formula  symmetry  case  method  result  lab value
aluminum tetraoxycarbide  Cmc21  (001) biaxial strain, ε = -0.5%  DFT-r2SCAN  unit cell dimension a 5.709 Å; lattice parameter b 8.496 Å; unit cell dimension c 9.134 Å; density 2.758 g/cm3; nearest-neighbor distance averaged over all atoms 1.796 Å; minimum first-shell distance around C 1.893 Å  Al4CO4 (Cmc21): a = 5.76, b = 8.537, c = 9.121 Å (diffraction, on the paper's own axes)
WP2  Cmc21  -2% biaxial strain in the (100) plane  DFT-r2SCAN  unit cell dimension a 3.227 Å; lattice parameter b 10.95 Å; unit cell dimension c 4.891 Å; density 9.448 g/cm3; nearest-neighbor distance averaged over all atoms 2.241 Å; minimum first-shell distance around P 2.132 Å  WP2 (Cmc21): a = 3.168, b = 11.165, c = 4.975 Å (295 K, X-ray diffraction, on the paper's own axes); unstrained WP2 (MoP2 type, Cmc21): density 9.17 g/cm³
InGa3P3As  P3m1  -  DFT-r2SCAN  unit cell dimension a 3.959 Å; unit cell dimension c 13.09 Å; density 4.595 g/cm3; nearest-neighbor distance averaged over all atoms 2.401 Å  -
ZrHfSe4  P2/m  -  r²SCAN+rVV10  unit cell dimension a 6.195 Å; lattice parameter b 3.769 Å; unit cell dimension c 6.530 Å; density 6.377 g/cm3; nearest-neighbor distance averaged over all atoms 2.673 Å; average distance from Hf to its 6 nearest neighbors 2.670 Å  -
TeSe2  C2  -  HSE06+D3  unit cell dimension a 8.036 Å; lattice parameter b 4.381 Å; unit cell dimension c 5.206 Å; density 5.176 g/cm3; nearest-neighbor distance averaged over all atoms 2.441 Å; conventional unit-cell parameter β 91.42 °  -
barium zincate  Cmcm  -  DFT-r2SCAN  unit cell dimension a 3.478 Å; lattice parameter b 11.98 Å; unit cell dimension c 5.945 Å; density 6.291 g/cm3; nearest-neighbor distance averaged over all atoms 2.172 Å  -
Ag2HgBr2I2  P1  (010) biaxial strain, ε = +0.75%  DFT-r2SCAN  unit cell dimension a 6.101 Å; lattice parameter b 6.298 Å; unit cell dimension c 7.711 Å; density 5.579 g/cm3; nearest-neighbor distance averaged over all atoms 2.725 Å; minimum first-shell distance around Ag 2.697 Å  -
Pd5Ag intermetallic  P4/mmm  -  DFT-r2SCAN  unit cell dimension a 2.775 Å; unit cell dimension c 11.91 Å; density 11.59 g/cm3; nearest-neighbor distance averaged over all atoms 2.764 Å  -
Al7P4Sb3  R3  -  DFT-r2SCAN  unit cell dimension a 10.78 Å; unit cell dimension c 9.990 Å; density 3.359 g/cm3; nearest-neighbor distance averaged over all atoms 2.441 Å; average distance from Sb to its 4 nearest neighbors 2.638 Å  -
Cs3SbTe3  R3m  -  DFT-PBEsol  unit cell dimension a 11.91 Å; unit cell dimension c 7.711 Å; density 4.747 g/cm3; nearest-neighbor distance averaged over all atoms 3.193 Å  -
K2TeBr4I2  I4/m  -  DFT-HSE06  unit cell dimension a 7.823 Å; unit cell dimension c 11.46 Å; density 3.691 g/cm3; nearest-neighbor distance averaged over all atoms 2.934 Å  -
K2CdTe2 (potassium cadmium telluride)  Ibam  -  DFT-r2SCAN  unit cell dimension a 7.496 Å; lattice parameter b 14.28 Å; unit cell dimension c 7.199 Å; density 3.842 g/cm3; nearest-neighbor distance averaged over all atoms 3.136 Å  -
Hf2CS MAX phase  -  -  DFT-r2SCAN  unit cell dimension a 3.378 Å; unit cell dimension c 12.02 Å; density 11.21 g/cm3; nearest-neighbor distance averaged over all atoms 2.381 Å  a = 3.369, c = 12.017 Å (powder XRD)
SnSi3  P-4m2  -  DFT-r2SCAN  unit cell dimension a 4.033 Å; unit cell dimension c 5.751 Å; density 3.603 g/cm3; nearest-neighbor distance averaged over all atoms 2.438 Å; minimum first-shell distance around Si 2.397 Å; first-shell Si bond distance (max.) 2.561 Å  -
Hf3S3Se2Te  P3m1  (0001) biaxial strain, ε = +0.75%  r²SCAN+D3(BJ)  unit cell dimension a 3.748 Å; unit cell dimension c 18.42 Å; density 6.798 g/cm3; nearest-neighbor distance averaged over all atoms 2.626 Å; minimum first-shell distance around Se 2.666 Å; first-shell Se bond distance (max.) 2.669 Å  -
tungsten(VI) oxide  Pbcm  -  DFT-HSE06  unit cell dimension a 3.905 Å; lattice parameter b 7.663 Å; unit cell dimension c 7.421 Å; density 6.934 g/cm3; nearest-neighbor distance averaged over all atoms 1.786 Å; minimum first-shell distance around O 1.746 Å  WO3 (P21/c): density 7.16 g/cm³